Calculated properties

ordered Sn0.5Ge0.5C7 (space group #115), P = 16 GPa
functional: PBE+D3
calculated smallest direct gap: 1.810 eV

NiN6H12O4 (space group #12)
functional: HSE03
magnetic moment: 0.1 μB per atom

AlB4P5 (space group R3m)
functional: PBEsol
calculated bandgap: 0.0 eV

ZrMn6Ge6 (space group #191)
functional: PBE
magnetic moment: 0.9 μB per atom

NbWTaSi6 (space group #42)
functional: PBEsol
formation energy from the elements: -0.5 eV/atom

SiGe5N8 (space group Pm), +1.5% biaxial strain in the (010) plane, other dimensions held
functional: HSE06@PBE
calculated smallest direct gap: 3.608 eV

MgFeSe2 (space group #8)
functional: PBE
highest spin moment of any atom: 3.379 μ_B

CrPCl (space group #187), P = 4 GPa
functional: r2SCAN+rVV10
magnetic moment: 0.9 μB per atom

HfPtS2Se2 (space group #44)
functional: PBE
lowest q = 0 optical phonon frequency ν_opt (minus sign if imaginary): 32.69 cm-1

Mo4SSe5Te2 (space group P3m1)
functional: PBE+D3(BJ)
directionally averaged hole effective mass (harmonic mean): 0.992 m_0

Eu2NbC2 (space group #136)
functional: PBE+U
atomic volume: 20 A^3/atom

RbAg2SbTe4 (space group #121)
functional: PET-OMAD-S (machine-learned potential)
atomic volume: 34 A^3/atom

SnC3 (space group #25)
functional: PBE+D3(BJ)
density of electronic states g(E) within roughly 0.2 eV on either side of the Fermi level: 0.136 states/eV per atom

K2ZnZrSe4 (space group #216)
functional: PBE
atomic volume: 45 A^3/atom

zinc-blende GaN
functional: rev-vdW-DF2
atomic volume: 12 A^3/atom
experimental value: GaN (P63mc): volume = 11.52 Å³/atom (diffraction)

CaPdBr6 (space group #148)
functional: PW91
calculated bandgap: 0.7 eV

Hf2SSe2Te (space group P3m1), P3m1 order with 40% unlike pairs
functional: PBE+D3(BJ)
atomic volume: 25 A^3/atom

Sn2Hf2S7Se (space group #156)
functional: LDA
remark: doubtful: it includes the strain energy of another functional's geometry
formation energy from the elements: -1.1 eV/atom

NbSiC2 (space group #186), -1.6% [11-20] uniaxial strain
functional: PBE
density of electronic states g(E) within roughly 0.2 eV on either side of the Fermi level: 0.437 states/eV per atom
E_strained − E_unstrained: 3.141 meV/atom
σ (uniaxial, tension positive): -5.022 GPa

Zr2Fe2NiSi4 (space group Cmce)
functional: PBE
magnetic moment: 0.1 μB per atom

ZrTaSiGe (space group #25), +1% biaxial strain parallel to (010), zero out-of-plane strain
functional: PBE
density of electronic states g(E) within roughly 0.2 eV on either side of the Fermi level: 0.426 states/eV per atom

Pb3Hf2TiO9 (space group #123), P = 8 GPa
functional: PBE
volume strain ε_V: -4.267 %

alpha-PbO2-type SnO2 (space group #60), -2% (010) biaxial strain
functional: PBEsol
atomic volume: 12 A^3/atom
experimental value: unstrained SnO2 (P42/mnm): volume = 11.91 Å³/atom (diffraction)

SrPbZr2O6 (space group #121)
functional: r²SCAN
unit-cell parameter a: 5.788 Å
c-axis length: 8.376 Å
density ρ: 6.786 g/cm³
average nearest-neighbor distance: 2.202 Å